Simulation summary

At the r2SCAN meta-GGA level, Ni4Zn2AlGe (#47) shows a crystallographic density D_x of 8.21 g cm⁻³, an energy above the convex hull of competing phases of 35 meV/atom, an E_coh of 3.94 eV per atom and a density of states at the Fermi level of 0.46 per eV per atom.
At the r2SCAN meta-GGA level, a (110)-oriented D03 Ta3W surface shows a surface energy γ of 2.79 J/m2.
At the r2SCAN meta-GGA level, a (301) slab of BiZn2O2(PO4) (#62) shows a surface energy γ of 0.76 J/m2.
Measurements on SrBe3O4 (P-62c) find a volume of 10.21 Å³/atom (diffraction). At the r2SCAN meta-GGA level, SrBe3O4 (#182) shows a cell volume per atom of 10.2 Å³/atom.
At the r2SCAN+rVV10 level, B2AsP (#122) shows a heat of formation of -0.30 eV per atom.
At the r2SCAN meta-GGA level, Na6Zn3(AsO4)4 (I-43d) shows a magnetization M of 0.00 μB/atom.
According to r2SCAN meta-GGA, Sn9Sb6OSe2 (#1) has a heat of formation of -0.15 eV per atom.
At the r2SCAN+rVV10 level, HgBeTe2 (#115) shows a calculated minimum direct band gap of 1.11 eV.
According to r2SCAN+U, Na2Ni2C6O15 (#167) (remark: the magnetic order is undecided) has a magnetization M of 0.00 μB/atom.
At the r2SCAN meta-GGA level, Ti3N2 (#12) shows a crystallographic density D_x of 5.05 g cm⁻³, an energy above the convex hull of competing phases of 5 meV/atom, an E_coh of 6.39 eV per atom and a density of states at the Fermi level of 0.56 per eV per atom.
According to r2SCAN meta-GGA, ordered K0.5Li0.5AlSi (#129) has a rigidity modulus of 20 GPa and a Young's modulus (Y) of 49 GPa.
According to r2SCAN+rVV10, Li6ZnGeSi2Te2Se8 (C2) has a crystallographic density D_x of 3.92 g cm⁻³, an energy above the convex hull of competing phases of 33 meV/atom and an E_coh of 3.47 eV per atom.
According to HSE06 hybrid DFT, Mg2InSbTe2 (Cmc21) has a calculated minimum direct band gap of 1.65 eV and a crystallographic density D_x of 4.35 g cm⁻³.
According to r2SCAN+rVV10, CsLuTe2 (P63/mmc) has a crystallographic density D_x of 6.26 g cm⁻³, an energy above the convex hull of competing phases of -75 meV/atom and an E_coh of 4.17 eV per atom.
According to G0W0@r2SCAN, TlMgF3 (Pm-3m) has a calculated G0W0 band gap of 7.02 eV.
At the r2SCAN meta-GGA level, Ta4Re4C (#123) shows a bulk modulus B_0 of 305 GPa.
According to HSE06, as a correction to r2SCAN+rVV10, a (001)-oriented Cs2KNa4SbTe2 surface (#139) has a HSE06 ionization potential of 2.04 eV and a hybrid-functional (HSE06) electron affinity at the most stable facet of 0.04 eV.
At the r2SCAN+rVV10 level, a (0001)-oriented LiNbSeS surface (#186) shows a surface energy γ of 0.79 J/m2.
According to the spin-polarised Bethe-Salpeter equation (on G0W0's levels from HSE06), ilmenite-type NiMnO3 (R-3) has a lowest ligand-field (d→d) transition energy in the Bethe-Salpeter approach of 1.15 eV.
According to the study of adsorption in HSE06 (starting from r2SCAN's structures), a (102)-oriented CuZn2BS4 surface (#121) (slab: large) has an E_ads of CO (HSE06) of -0.56 eV.
According to r2SCAN meta-GGA, a (331)-oriented L21 MgNi2Sb surface (without spin polarization) (remark: perhaps lowered by a distortion) has a surface energy γ of 0.87 J/m2.
According to r2SCAN meta-GGA, Ta2GeB2 (#59) has a magnetization M of 0.00 μB/atom.
Experiment gives MoS2 (R3m) a bulk modulus of 49 GPa (3-layer polytype, powder, 300 K, synchrotron X-ray diffraction). According to r2SCAN+rVV10, 3R-MoS2 (R3m) has a bulk modulus B_0 of 58 GPa.
As measured, Si (Fd-3m) has a smallest direct gap of 3.4 eV (298 K, at Γ). According to HSE06 hybrid DFT, diamond cubic Si has a calculated minimum direct band gap of 3.31 eV.
According to r2SCAN meta-GGA, KLaFe4Co2 (#38) has a crystallographic density D_x of 5.76 g cm⁻³, an energy above the convex hull of competing phases of 588 meV/atom, an E_coh of 3.65 eV per atom and a density of states at the Fermi level of 0.65 per eV per atom.
According to r2SCAN meta-GGA, a (210)-oriented La2ZrO5 surface (#62) has a VBM depth below vacuum of 5.95 eV.
According to r2SCAN meta-GGA, a (011)-oriented ordered Sr0.5Ca0.5SO4 surface (#2) has a surface energy γ of 0.39 J/m2.
According to r2SCAN+rVV10, a (410)-oriented LiGaO2 surface (#62) has a surface energy γ of 1.52 J/m2.
According to r2SCAN+rVV10, ordered BeSn0.5Si0.5As2 (#5) has a cell volume per atom of 20.3 Å³/atom.
At the DFT (PBEsol) level, CsBa6Ru3Os2O18 (#164) shows a crystallographic density D_x of 6.96 g cm⁻³, an energy above the convex hull of competing phases of 33 meV/atom and a density of states at the Fermi level of 0.38 per eV per atom.
According to r2SCAN, with faces that a learned potential relaxed and DFT didn't, Sc6Sn2B (#225) (face: (1 0 0)) has a formation energy of a 5 nm nanoparticle from MLIP-relaxed slabs (no DFT relaxation) of -0.366 eV per atom.
At the r2SCAN meta-GGA level, BeAl2C2 (#122) shows a bulk modulus B_0 of 178 GPa.